rhombohedral elemental antimony (space group R-3m, #166), +2% biaxial strain in the (0001) plane by PBE -> lowest optical phonon at the zone centre (negative if imaginary) 83.42 cm⁻¹
B2 AlIr (space group Pm-3m, #221), -3% uniaxial strain along [111] by LDA -> lowest optical phonon at the zone centre (negative if imaginary) 282.9 cm⁻¹
Bi$_{4}$Pd$_{4}$CaBa (space group I4/mmm, #139) by MS2 -> calculated band gap 0.00 eV
CsCl-type rubidium iodide, -1% biaxial strain in the (001) plane by GW (G₀W₀@PBE) -> calculated smallest direct gap 5.854 eV [measured: unstrained RbI (NaCl structure, Fm-3m): band gap 6.3 eV]
PbCoMn (space group F-43m, #216) by LDA -> net moment 1.13 μB per atom
KSbO$_{2}$ (space group R-3m, #166) by MACE-MPA-0 (machine-learned potential) -> shear modulus (Hill average) 32.34 GPa, Young's modulus (Hill average) 84.31 GPa, elastic constant C11 138.4 GPa, elastic constant C12 67.80 GPa, elastic constant C13 38.61 GPa, elastic constant C33 96.95 GPa
hexagonal zinc monoselenide by r2SCAN (remark: without LO-TO splitting) -> top optical phonon 214 cm⁻¹ [measured: ZnSe (zinc blende, F-43m): highest zone-centre phonon 205 cm⁻¹ (powder, 300 K, Raman scattering)]
gamma-bismuth tin oxide, +4.5% biaxial strain in the (001) plane, other dimensions held by PBEsol -> mean electron mass 0.39 electron masses
TlBiS2 (space group R-3m), -1.2% uniaxial strain along [11-20] by PBEsol -> volume 26.0 Å³ per atom [measured: unstrained TlBiS2 (R-3m): volume 26.59 Å³/atom (295 K, diffraction)]
PbSi$_{3}$C$_{2}$Ge$_{2}$ (space group Pmm2, #25) by GFN1-xTB (tight binding) -> calculated band gap 0.00 eV
brownmillerite Fe$_{2}$Sr$_{2}$O$_{5}$ (space group Ima2, #46), spins ferromagnetic by PBEsol -> lattice constant a 16.12 Å, lattice constant b 5.396 Å, lattice constant c 5.353 Å, density 5.235 g/cm³, mean distance to the nearest neighbour 2.001 Å [measured: Fe2Sr2O5 (Ima2): a = 15.598, b = 5.661, c = 5.531 Å (diffraction, on the paper's own axes)]
B-α caesium tin iodide, +2.4% uniaxial strain along [111], other dimensions held by HSE06@PBE -> calculated smallest direct gap 0.919 eV